Calculated properties

Compound, Symmetry, Case, lab value, Theory, Result
HfNb2Zr3Zn6, Cmm2, -, -, PBE, mean distance from Nb to its 12 nearest neighbours 2.999 Å
2H-MoSSe, P63mc, "P substituting for S, under +1.5% of biaxial strain in the (0001) plane, 1 in 8", "MoSSe (P3m1): optical gap = 1.68 eV (film, 1 layer, photoluminescence)", GFN1-xTB (tight binding), theoretical widest gap near the Fermi level 0.706 eV; theoretical gap between filled and empty levels 0.000 eV
ScInAlN3, "P3m1, trigonal", -, -, HSEsol, theoretical widest gap near the Fermi level 2.833 eV; theoretical gap between filled and empty levels 2.833 eV
ordered Cd0.25Zn0.75O, "Pm, monoclinic", -, "Cd0.25Zn0.75O (alloy, P63mc): band gap = 2.46 eV (film, near-band-edge luminescence)", LDA, theoretical band gap 0.2 eV